DFT-PBE predicts that HgBa (Pm-3m, #221) has a volumetric mass density of 7.55 g/cm^3, a ΔE vs. competing phases of -89 meV per atom, a cohesive energy Ec of 1.58 eV atom⁻¹ and a N(EF) of 0.71 per eV per atom.
r2SCAN+rVV10 gives SnTeO5 (P2_1/c, #14) an enthalpy of formation of -1.35 eV atom⁻¹.
DFT-r2SCAN gives a (001) slab of CuGeP2 (I-42d, #122) a surface energy per unit area of 0.84 J m-2.
DFT-r2SCAN predicts that LaCu4Ag (F-43m) has an enthalpy of formation of -0.15 eV atom⁻¹.
rev-vdW-DF2 gives Pt3Bi4Te2 (P31m) a net magnetization of 0.00 Bohr magnetons per atom.
HSE06+D3 predicts that Ga2MgSe4 (P-3m1, #164) has a net magnetization of 0.00 Bohr magnetons per atom.
VASP (LAK) gives GaInP2/In2PAs (cation first, ε = +0.9% in In2PAs) (remark: positive if it keeps its carrier in the second material) a ΔEv of -0.0581 eV and a conduction band edge discontinuity at the interface of 0.280 eV.
rev-vdW-DF2 gives BePb7I16 (Cm, #8) a ΔE vs. competing phases of 34 meV per atom.
VASP (PBE) gives the TiN metal gate on 1.8 nm HfO2 over 0.5 nm SiO2 (cap plane: 1 Y, oxygen plane: 3 N, contact plane: 4 W) a transistor threshold voltage VTH of 0.303 V, a common logarithm of the gate leakage current per unit area of -2.69 A/cm², a sheet carrier concentration in the channel of 7.24 10¹²/cm² and an effective work function (EWF) of 4.50 eV.
As measured, Al2HgSe4 (I-4) has a volume of 24.99 Å³/atom (diffraction). r2SCAN+rVV10 gives defect chalcopyrite Al2HgSe4 a V/N of 25.5 Å^3/atom.
DFT-r2SCAN gives PdSr2O3 (Immm, #71) a net magnetization of 0.00 Bohr magnetons per atom.
r2SCAN+rVV10 gives a (110) slab of PtTh2Si3 (Imm2, #44) a surface energy per unit area of 1.69 J m-2.